Simulation summary

TPSSh run on wurtz-stannite AgCd2GaSe4 [Pmn21] finished: calculated energy band gap = 1.33 eV [lab value: band gap 1.7 eV (293 K, optical absorption edge)]